DFT results

pyrochlore Ti<sub>2</sub>Lu<sub>2</sub>O<sub>7</sub> by revTPSS => volume 11 Å3/atom
YLaGe<sub>3</sub> (Cmcm, orthorhombic) by r²SCAN => volume 24 Å3/atom
InRhMg<sub>2</sub> (Cmcm, orthorhombic) by r²SCAN => volume 18 Å3/atom
Sn<sub>2</sub>Rh (I4/mcm, tetragonal) by r²SCAN => volume 20 Å3/atom; vs expt.: volume = 19.37 Å³/atom (diffraction)
ZrPtZn (P-62m) by PET-OMAD-S (machine-learned potential) => volume 17 Å3/atom
RbTl2NbSe4 (I-42m) by LDA => volume 29 Å3/atom
Zn6Se5Te (P31m) by HSE => volume 24 Å3/atom
SnGeSi<sub>2</sub>O<sub>8</sub> (P1, triclinic) by GGA-PBEsol => volume 16 Å3/atom
Zn4Ge4TeSe3 (P3m1) by GGA-PBEsol => volume 20 Å3/atom
Pb4SSe3 (C2/m) by HSE => volume 29 Å3/atom
Ni<sub>2</sub>Cu<sub>2</sub>IrTa (Imm2, orthorhombic) by SevenNet-l3i5 (machine-learned potential) => volume 13 Å3/atom
Zn<sub>4</sub>P<sub>2</sub>BrCl (I-4, tetragonal) by PBE0-1/3 => volume 23 Å3/atom
In<sub>3</sub>N<sub>2</sub>P (Imm2, orthorhombic) by GGA-PBEsol => volume 18 Å3/atom
beta-tridymite SiO<sub>2</sub> by MS2 => volume 17 Å3/atom; vs expt.: volume = 15.23 Å³/atom (diffraction)
SnAg<sub>3</sub>Mg<sub>4</sub> (R-3m, rhombohedral) by r²SCAN => volume 19 Å3/atom
BiSn<sub>2</sub>Ga (I-42d, tetragonal) by SevenNet-l3i5 (machine-learned potential) => volume 35 Å3/atom
ZnHg<sub>2</sub>Cd<sub>2</sub>S<sub>5</sub> (I-4m2, tetragonal) by GGA-PBEsol => volume 24 Å3/atom
Sn<sub>4</sub>PtPd (P4/mmm, tetragonal) by PET-MAD-S 1.6 (machine-learned potential) => volume 23 Å3/atom
AgNiSe<sub>3</sub> (C2/m, monoclinic) by GGA-PBEsol => volume 19 Å3/atom
SnCo<sub>7</sub>FeTa<sub>3</sub> (R3m, rhombohedral) by PET-OMat-S (machine-learned potential) => volume 13 Å3/atom
PtPd<sub>3</sub>Y<sub>6</sub>La<sub>4</sub> (P1, triclinic) by r²SCAN => volume 29 Å3/atom
La3YCo2In2 (Cm) by GGA-PBEsol => volume 25 Å3/atom
RuSb (Pnma, orthorhombic) by r²SCAN => volume 19 Å3/atom; vs expt.: volume = 18.15 Å³/atom (diffraction)
RuTiScLaO<sub>6</sub> (R3, rhombohedral) by MACE-MPA-0 (machine-learned potential) => volume 13 Å3/atom
RbCaCl3 (I4/mcm) by GGA-PBEsol => volume 29 Å3/atom
LaCa<sub>2</sub>SbO<sub>6</sub> (P2<sub>1</sub>/c, monoclinic) by r2SCAN+D4 => volume 14 Å3/atom
Mn3Fe5 (R-3m) by MEAM (force field) (remark: not the ground state) => volume 12 Å3/atom
Rb2CoF4 (I4/mmm) by r²SCAN => volume 17 Å3/atom
Al<sub>2</sub>AuCuSe<sub>4</sub> (I-4, tetragonal) by HSE => volume 23 Å3/atom
Bi<sub>4</sub>YLa<sub>3</sub> (Cmmm, orthorhombic) by GGA-PBEsol => volume 34 Å3/atom
SnLaO (P4/nmm, tetragonal) by r²SCAN => volume 23 Å3/atom
Zr<sub>6</sub>NO<sub>2</sub> (Pnnm, orthorhombic) by MACE-MPA-0 (machine-learned potential) => volume 16 Å3/atom